DFT results

1. AlScGaN3 (aluminum scandium gallium nitride) (I4mm), Zn replacing Ga, 1-in-5 replacement: DFT-LDA calculated widest gap in the density of states around EF 0.698 eV, calculated gap between the highest occupied and lowest unoccupied levels 0.000 eV
2. CdInAlO4 (cadmium indium aluminum oxide) (R3m): PBE0@PBE calculated widest gap in the density of states around EF 3.151 eV, calculated gap between the highest occupied and lowest unoccupied levels 3.151 eV
3. GeSi2N4 (R3m), S substituting for N (site 4 of 4), 1 in 16: PBE+D3 calculated widest gap in the density of states around EF 0.938 eV, calculated gap between the highest occupied and lowest unoccupied levels 0.000 eV
4. zincblende CdTe, neutral Te vacancy, calculated in a cell of 32 atoms: PBE+D4 calculated widest gap in the density of states around EF 1.129 eV, calculated gap between the highest occupied and lowest unoccupied levels 1.129 eV; vs measured: undoped CdTe (zincblende, F-43m): band gap 1.43 eV (298 K)
5. chalcopyrite MgSiN2 (I-42d), Sb substituting for Mg, 1 in 10: HSEsol calculated widest gap in the density of states around EF 1.804 eV, calculated gap between the highest occupied and lowest unoccupied levels 0.448 eV, total magnetic moment per cell 0.981 Bohr magnetons, largest single-site spin moment (m_max) 0.283 Bohr magnetons; vs measured: undoped MgSiN2 (Pna21): band gap 5.6 eV (X-ray emission and absorption)
6. InCu7O4 (indium copper oxide) (C2/m), neutral O vacancy (3-fold site), calculated in a cell of 24 atoms: DFT-LDA (remark: doubtful: the k-points may have missed a band edge, or a crossing of bands) calculated widest gap in the density of states around EF 0.336 eV, calculated gap between the highest occupied and lowest unoccupied levels 0.336 eV
7. ordered Mg0.5Cd0.5Te (R3m), vanadium replacing Cd, biaxial ε∥ = +0.75% in (0001) ({111} in cubic indices), 25% V: DFT (PBE) calculated widest gap in the density of states around EF 0.630 eV, calculated gap between the highest occupied and lowest unoccupied levels 0.000 eV
8. Na3CuO2 (C2/c), Ca substituting for Na (4-fold site), 1 in 12: AM05 calculated widest gap in the density of states around EF 1.050 eV, calculated gap between the highest occupied and lowest unoccupied levels 0.000 eV
9. GaAl2N3 (gallium aluminum nitride) (P3m1): HSE06@PBE calculated widest gap in the density of states around EF 4.289 eV, calculated gap between the highest occupied and lowest unoccupied levels 4.289 eV; vs measured: GaAl2N3 (alloy, P63mc): band gap 4.87 eV (film, optical transmittance and reflectance)
10. Fe2TeSO8F2 (C2), neutral interstitial O, calculated in a cell of 28 atoms: HSE06 hybrid DFT calculated widest gap in the density of states around EF 3.400 eV, calculated gap between the highest occupied and lowest unoccupied levels 3.400 eV, total magnetic moment per cell 0.000 Bohr magnetons, largest single-site spin moment (m_max) 4.057 Bohr magnetons
11. HfO2 (hafnium oxide) (Pbca): DFT (PBE) calculated widest gap in the density of states around EF 4.307 eV, calculated gap between the highest occupied and lowest unoccupied levels 4.307 eV; vs measured: HfO2 (monoclinic, P21/c): band gap 6.0 eV (approximate)
12. InGaPAs (C222), neutral P-on-As antisite defect, -2.4% biaxial strain in the (110) plane of the ordered structure, 32-atom supercell: HSE06@PBE calculated widest gap in the density of states around EF 0.966 eV, calculated gap between the highest occupied and lowest unoccupied levels 0.966 eV
13. ZnAl2O4 spinel (Fd-3m), neutral interstitial O, calculated in a cell of 28 atoms: DFT (PBEsol) calculated widest gap in the density of states around EF 3.188 eV, calculated gap between the highest occupied and lowest unoccupied levels 3.188 eV
14. Li2TiF6 (lithium titanium fluoride) (P42/mnm), Fe replacing Ti, 1-in-4 replacement: r2SCAN+rVV10 calculated widest gap in the density of states around EF 1.134 eV, calculated gap between the highest occupied and lowest unoccupied levels 0.390 eV
15. zinc-blende CdSe (F-43m), neutral Cd vacancy, 32-atom cell: DFT (PBEsol) (remark: doubtful: the moment doesn't fit the electron count, so bands are partly filled on this k-mesh) calculated widest gap in the density of states around EF 0.703 eV, calculated gap between the highest occupied and lowest unoccupied levels 0.000 eV; vs measured: undoped CdSe (zincblende, F-43m): band gap 1.7 eV (300 K)
16. GeSi5 (P2/m), neutral Si vacancy (site 3 of 5), calculated in a cell of 24 atoms: PBE0@PBE (remark: doubtful: the cell, or its vacuum, may be too small for this result) calculated widest gap in the density of states around EF 1.350 eV, calculated gap between the highest occupied and lowest unoccupied levels 1.350 eV